* CeNi2Al3 [P6/mmm]: r2SCANh volume 16 Å³ per atom
* ZrGeO4 [I41/a]: SCAN volume 10 Å³ per atom [observed: volume = 10.41 Å³/atom (diffraction)]
* rhombohedral B4C [R-3m]: optB86b-vdW volume 7 Å³ per atom
* B2 LaMg [Pm-3m]: revPBE volume 32 Å³ per atom [observed: volume = 31.29 Å³/atom (diffraction)]